[WC] TiN, (110) slab, 7.5 Å film (remark: doubtful: it includes the strain energy of another functional's geometry): surface formation energy = 3.1 J/m^2
[LAK] Hf5Ga3 (space group P63/mcm, #193), neutral Ga vacancy (VGa), 32-atom cell: density of states within about 0.4 eV of the Fermi energy = 0.712 states/eV per atom
[PET-OMat-S (machine-learned potential)] cubic Sr2NiWO6: atomic volume = 13 Å³ per atom; vs experiment: Sr2NiWO6 (I4/m): volume 12.22 Å³/atom (diffraction)
[PBE] InGaNAs (space group P3m1), (11-20) surface, 7.4 Å film: average nearest-neighbor distance = 2.170 Å, film thickness t from the outermost nuclear positions = 6.952 Å, minimum interatomic distance = 1.924 Å
[PBE] Ni2HfTiO6 (space group R3, #146) (remark: doubtful): lattice parameter along the a axis = 5.208 Å, length of lattice vector c = 13.88 Å
[PBEsol] Mg4GaBi (space group R-3m), Zn substituting for Mg (10-fold site), 1 in 16: density of states within about 0.4 eV of the Fermi energy = 0.178 states/eV per atom
[LDA] W2SeTe3 (space group C2/m, #12): CBM effective mass = 0.49 mₑ
[PBE] B2 AlRu (space group Pm-3m, #221), Nb replacing Al (NbAl), 25% Nb: density of states within about 0.4 eV of the Fermi energy = 0.546 states/eV per atom
[SevenNet-l3i5+D3(BJ) (machine-learned potential)] RbAlHf2O6 (space group P4/mmm): elastic stiffness c44 = 49.22 GPa, VRH Poisson's ratio = 0.270, longitudinal sound speed in the polycrystalline material = 6.345 km s⁻¹, transverse elastic wave velocity in the polycrystal = 3.564 km s⁻¹, Θ_D (elastic) = 485.0 K
[PBE] W6Cr7 (space group R-3m, #166): ΔH_f = 0.1 eV atom⁻¹
[PBEsol] ScGa2In3N6 (space group C2/m, #12): harmonic average of the effective mass of holes over crystal directions = 0.601 mₑ, polycrystalline shear modulus in the Voigt-Reuss-Hill approximation = 104.2 GPa, Hill Young's modulus E_H = 265.4 GPa, largest normal-mode wavenumber at the simulation cell's Brillouin-zone center = 593.4 cm-1, mixing energy relative to ScInN2 and GaInN2 in the R-3m structure = 9.388 meV per atom, VRH Poisson's ratio = 0.274
[PBEsol] WCu (space group Cmme), (110) surface, 10.2 Å film (remark: doubtful: it includes the strain energy of another functional's geometry): surface formation energy = 2.6 J/m^2